{"formula": "hexagonal Ti4NiGaC2", "sg": "P-6m2", "xc": "MS1", "volume [Å³ per atom]": 12.9}
{"formula": "hexagonal Mg3BN3", "sg": "P63/mmc", "case": "+1.5% biaxial strain in the (0001) plane", "expt.": "unstrained Mg3BN3 (P63/mmc): volume 12.46 Å³/atom (diffraction)", "xc": "DFT (r2SCAN)", "volume [Å³ per atom]": 12.7}
{"formula": "tetragonal Li2PbGeS4", "sg": "I-42m", "xc": "r2SCAN+rVV10+SOC", "volume [Å³ per atom]": 20.6}
{"formula": "orthorhombic LaAl3", "sg": "Pmmn", "xc": "DFT (r2SCAN)", "volume [Å³ per atom]": 22.2}
{"formula": "hexagonal TiZnGa", "sg": "P-6m2", "xc": "DFT (PBEsol)", "volume [Å³ per atom]": 14.8}
{"formula": "GaAlNAs", "sg": "R3m", "xc": "hybrid DFT (HSE06)", "volume [Å³ per atom]": 16.3}
{"formula": "orthorhombic Sr2Ag", "sg": "Pnnm", "xc": "vdW-DF-C09", "volume [Å³ per atom]": 40.0}
{"formula": "monoclinic In5P3As2", "sg": "C2", "xc": "hybrid DFT (HSE06)", "volume [Å³ per atom]": 26.8}
{"formula": "monoclinic In4AsP3", "sg": "Cm", "xc": "DFT (PBEsol)", "volume [Å³ per atom]": 26.0}
{"formula": "monoclinic Ga4AlP2BiSb2", "sg": "Cm", "xc": "MS-B86bl", "volume [Å³ per atom]": 26.0}
{"formula": "monoclinic CuBrCl", "sg": "P2/m", "xc": "DFT-LDA", "remark": "doubtful", "volume [Å³ per atom]": 20.1}
{"formula": "cubic Kr", "sg": "Pm-3n", "case": "at 6 GPa", "xc": "DFT-LDA", "volume [Å³ per atom]": 28.6}
{"formula": "tetragonal BaTa2P2", "sg": "I4/mmm", "xc": "AM05", "volume [Å³ per atom]": 21.3}
{"formula": "triclinic BiS2", "sg": "P-1", "xc": "DFT (PBEsol)", "volume [Å³ per atom]": 26.2}
{"formula": "Zn2PbGeP4", "sg": "I-4", "xc": "PBE0", "volume [Å³ per atom]": 21.9}
{"formula": "RuO2", "sg": "P42/mnm", "case": "-2.25% biaxial strain in the (001) plane", "expt.": "unstrained RuO2 (P42/mnm): volume 10.45 Å³/atom (diffraction)", "xc": "HISS", "volume [Å³ per atom]": 9.9}
{"formula": "Al5NP3As", "sg": "R3m", "xc": "MACE-MPA-0 (machine-learned potential)", "volume [Å³ per atom]": 19.1}
{"formula": "rhombohedral Mg6SeTe5", "sg": "R3", "xc": "PBE0", "volume [Å³ per atom]": 32.4}
{"formula": "ZrPtSe2Te2", "sg": "Cm", "xc": "HSE06+D3(BJ)", "volume [Å³ per atom]": 23.5}
{"formula": "monoclinic RbNaMgO2", "sg": "C2/c", "xc": "DFT (PBEsol)", "volume [Å³ per atom]": 15.8}
{"formula": "MnAu5", "sg": "P-62m", "xc": "DFT (r2SCAN)", "volume [Å³ per atom]": 17.2}
{"formula": "rhombohedral RbCeS2", "sg": "R-3m", "case": "+1.2% uniaxial strain along [1-100]", "expt.": "unstrained RbCeS2 (R-3m): volume 29.77 Å³/atom (293 K, diffraction)", "xc": "DFT (r2SCAN)", "volume [Å³ per atom]": 30.3}
{"formula": "tetragonal Rh5Au", "sg": "P4/mmm", "xc": "DFT-LDA", "volume [Å³ per atom]": 13.9}
{"formula": "orthorhombic Ga3AlAs4", "sg": "Amm2", "xc": "MACE-MPA-0 (machine-learned potential)", "volume [Å³ per atom]": 23.6}